{"formula": "La3Co (001)", "sg": "Pnma, #62", "case": "film thickness 13.0 Å", "xc": "HSE06", "calculated energy gap [eV]": 0.00, "measured": "bulk La3Co (D0_11, Pnma): band gap = 0 eV (a metal, no gap)"}
{"formula": "Nb14VSn", "sg": "P4/mmm, #123", "case": "molybdenum-on-niobium substitution (site 3 of 5), site fraction 1/28", "xc": "PBEsol", "substitution energy [eV]": -0.09}
{"formula": "CsRbAg2HfSe4", "sg": "P2, #3", "case": "neutral rubidium monovacancy, cell size N_atoms = 36", "xc": "r²SCAN+D3(BJ)", "calculated max. energy gap near E_F [eV]": 2.303, "calculated HOMO-LUMO energy gap ΔE_HL [eV]": 0.000}
{"formula": "YCu2Si2 (100)", "sg": "I4/mmm, #139", "case": "film thickness 3.9 Å", "xc": "r²SCAN+SOC", "surface energy per unit area [J/m^2]": 1.70}
{"formula": "CaPtSi", "sg": "Pnma", "xc": "r²SCAN+SOC", "remark": "doubtful: it includes the strain energy of another functional's geometry", "formation energy per atom [eV atom⁻¹]": -1.00}
{"formula": "Y3IrCuNiAl3", "sg": "P-6", "xc": "r2SCAN", "electronic density of states near the Fermi level (within about 0.4 eV) [states/eV per atom]": 0.740, "Y3IrNi2Al3–Y3IrCu2Al3 mixing energy (P-62m endmembers as reference) [meV per atom]": -2.571}
{"formula": "avogadrite (KBF4)", "sg": "Pnma", "case": "(100) surface, 4.3 Å film", "xc": "HISS", "electron affinity (EA) [eV]": 0.84}
{"formula": "CrB-type ScSi", "case": "sodium-on-scandium substitution, site fraction 1/14", "xc": "MACE-MPA-0 (machine-learned potential)", "substitution energy [eV]": 2.28}
{"formula": "BeCdSe2", "sg": "P-4m2, #115", "case": "neutral fluorine at an interstitial site, pure-element reservoirs, 32-atom supercell", "xc": "HSE06", "remark": "doubtful: it includes the strain energy of another functional's geometry", "E_form [eV]": -1.57}
{"formula": "γ-Si3N4", "case": "rhodium-on-silicon substitution (4-fold site), 4.17% Rh-doped", "xc": "AM05", "total magnetic moment per cell [μB]": 1, "largest local spin magnetic moment μ_spin [μB]": 0.391}
{"formula": "NbO2I", "case": "2D slab", "xc": "r2SCAN", "E_vac − E_VBM [eV]": 5.94}
{"formula": "LaTaN2O", "sg": "Pmc21", "case": "(110) surface, 9.9 Å film", "xc": "HSE06", "calculated smallest direct gap [eV]": 3.024, "measured": "bulk LaTaN2O (alloy, Imma): band gap = 2.0 eV (optical measurement)"}